Calculated properties

| Crystal | Symmetry | System | Method | Remark | Result | measured |
|---|---|---|---|---|---|---|
| B2 IrAl | Pm-3m, No. 221 | - | LDA (VWN) | doubtful | average v_F 3.563 10⁵ m/s | - |
| SrAl2ZrO6 | R32 | - | DFT (LDA) | - | calculated electronic band gap 3.44 eV | - |
| trigonal Sr3ZrTi2O9 | P-3m1, No. 164 | - | rigid-ion Morse (force field) | - | cell volume per atom 12.8 A^3/atom | - |
| monoclinic TiMo | C2/m, No. 12 | - | DFT (r2SCAN) | - | formation energy from the elements 0.09 eV/atom | - |
| cadmium fluoride | - | two-dimensional (2D) nanosheet, +3.2% uniaxial strain along a shortest lattice vector, other dimensions held | RPBE | - | ionisation energy 8.45 eV | - |
| T2-V5B2Si | - | -1% uniaxial strain along [001] | DFT (r2SCAN) | - | cell volume per atom 11.0 A^3/atom | unstrained V5B2Si (I4/mcm): volume 11.38 Å³/atom (diffraction) |
| Zr2SeTe3 | P-3m1 | - | DFT (PBE) | doubtful: it includes the strain energy of another functional's geometry | formation energy from the elements -0.90 eV/atom | - |
| cubic double perovskite Sr2ZnMoO6 | - | - | PET-MAD-S 1.6 (machine-learned potential) | - | cell volume per atom 12.5 A^3/atom | Sr2ZnMoO6 (I4/m): volume 12.46 Å³/atom (diffraction) |